formula & symmetry & system & method & remark & result & experimental value \\
\hline
RuNi2Pt2Pd & P4/mmm & +2% biaxial strain in the (001) plane & SCAN+rVV10 & doubtful & density of states within about 0.2 eV of the Fermi energy 1.028 states/eV per atom; spin polarization around the Fermi energy -49.37 %; maximum local spin moment 0.911 μ_B & - \\
Ge$_4$SeTe$_3$ & #26 & (001) biaxial strain, ε = +1.5% & HSE03 & - & theoretical smallest direct gap 0.758 eV & - \\
C$_{12}$H$_{10}$I$_2$CdN$_2$O$_4$ & #2 & - & OFR2 & - & electron effective mass 3.57 m0 & - \\
hexagonal delafossite ScCuO$_2$ & - & [1$\bar{1}$00]–[11$\bar{2}$0] shear strain: +2.4% & DFT-HSE06 & - & theoretical smallest direct gap 3.795 eV; elastic strain energy 1.801 meV atom⁻¹; shear stress 1.870 GPa & unstrained ScCuO2 (3-layer polytype, R-3m): optical gap 3.88 eV (powder, UV-vis absorption spectra) \\